When CsSc(SeO3)2 [Pnma] is calculated with HSE06, the theoretical minimum direct band gap is 5.88 eV and the theoretical E$_g$^SOC is 5.83 eV. Experiment gives it an optical gap of 5.2 eV (298 K, UV-vis diffuse reflectance).